Crystal  Symmetry  Case  Theory  Bulk elastic modulus [GPa]  expt.
GaBP2  P-4m2  -  PET-OMAD-S (machine-learned potential)  115  -
MoSrSe4  I4_1/a  -  PET-OMAD-S (machine-learned potential)  34  -
wurtzite AlN  P63mc  +1.5% uniaxial strain along [11-20]  GGA-PBEsol  196  unstrained AlN (wurtzite, P63mc): bulk modulus 202 GPa
Al4P3As  P-4m2  -  GFN1-xTB (tight binding)  69  -
wurtzite beryllium oxide  P6_3mc  biaxially strained by -1% in the (0001) plane  GGA-PBEsol  233  unstrained BeO (P63mc): bulk modulus 224.4 GPa (ground-state structure, not zinc-blende)
tetragonal LaC2  I4/mmm  -  GGA-PBEsol  102  bulk modulus 76.3 GPa (tetragonal CaC2-type, 300 K, synchrotron powder XRD in diamond anvil cell)
NiAsS  P213  -  GGA-PBEsol  130  -
Sn3SrTe4  Pm-3m  -  GGA-PBEsol  45  -
hexagonal graphite (carbon)  -  -  rev-vdW-DF2  161  bulk modulus 36 GPa (graphite)
NaLi2Sb  Fm-3m  -  SevenNet-l3i5 (machine-learned potential)  29  -
cubic boron arsenide  F-43m  +1.6% uniaxial strain parallel to [001]  GGA-PBEsol  135  unstrained BAs (cubic, F-43m): bulk modulus 148 GPa
ZnCdO2  P-4m2  -  PET-OMAD-S (machine-learned potential)  122  -